Computed values

With optB88-vdW, we obtain for FeRhAl2 in P4/mmm, #123 a magnetic moment of 0.07 μB per atom. With LDA, we obtain for the (11-20) face of NaYSSe in R3m, #160 (8.0 Å thick layer) an ionization energy of 5.02 eV. Calculations on a neutral Sc vacancy (16-fold site) in Sc3Ni7P4 in C2/m (28-atom cell, from the pure elements) with rMS-RPBEl (remark: doubtful: it includes the strain energy of another functional's geometry) yield a formation energy of 3.94 eV. With GGA-PBEsol, we obtain for neutral oxygen in an interstitial position in Cd4Zn2S3Te3 in P3m1, #156 (pure-element reservoirs, 36-atom supercell) a formation energy of -0.26 eV. With r2SCAN+D4, we obtain for a neutral gallium monovacancy (site 1 of 2) in Zn3Ga2Se6 in R3, #146 (44-site supercell) (remark: doubtful: the moment doesn't fit the electron count, so bands are partly filled on this k-mesh) a net spin moment of the cell of 2.458 μB and a largest spin moment on one atom of 0.345 μB. Calculations on Sn2PbCdS4 in P4/mmm with r²SCAN yield a volume of 24.0 Å³ per atom. Calculations on the (010) face of HfFeB4 in Cmmm, #65 (9.0 Å thick layer) with GGA-PBEsol yield a density of states within about 0.2 eV of the Fermi level of 0.364 states/eV per atom. Calculations on the (110) surface of Hf4ZrC2N3 in I4mm (4.6 Å film) with HISS yield a calculated band gap of 0.00 eV. Measurements on NiWO4 (P2/c) find an ordered moment of 2.25 μB (for Ni, by neutron diffraction, on a single crystal). Calculations on NiWO4 in P2/c with optB88-vdW (remark: not the ground state) yield a largest spin moment on one atom of 1.555 μB. With r²SCAN, we obtain for SrPtGa3 in Cmcm, #63 a lattice constant a of 6.346 Å, a lattice constant b of 10.44 Å, a lattice constant c of 6.071 Å, a density of 8.126 g/cm³, a mean distance to the nearest neighbour of 2.661 Å and a shortest distance between two atoms of 2.488 Å. Calculations on BeZnTe2 in Pmc2_1, #26 with GGA-PBEsol yield a lattice constant a of 4.107 Å, a lattice constant b of 7.143 Å, a lattice constant c of 6.786 Å, a density of 5.499 g/cm³, a mean distance to the nearest neighbour of 2.480 Å and a mean distance from Te to its 4 nearest neighbours of 2.531 Å. Calculations on TlLaCu2Cl6 in R-3 with r²SCAN (remark: doubtful) yield a hole mass (harmonic mean over directions) of 5.396 m_e. With TM, we obtain for neutral oxygen in an interstitial position in ScPt7 in Fm-3m, #225 (in the platinum-rich limit, using a cell of 32 atoms) (remark: doubtful: it includes the strain energy of another functional's geometry) a formation energy of 0.93 eV. With HSE06, we obtain for the (11-20) face of LaAlWO6 in P312, #149 (10.1 Å thick layer) a mean distance to the nearest neighbour of 1.884 Å, a distance between the film's outermost nuclei of 9.567 Å and a shortest distance between two atoms of 1.726 Å. Calculations on the (010) face of Sc4BBr3Cl2 in C2/m, #12 (7.2 Å thick layer) with GGA-PBEsol yield a surface energy of 0.94 J/m². With GGA-PBEsol, we obtain for a neutral aluminum monovacancy in Rh3CuAl2 in P4/mmm, #123 (pure-element reservoirs, 24-atom supercell) a formation energy of 4.27 eV.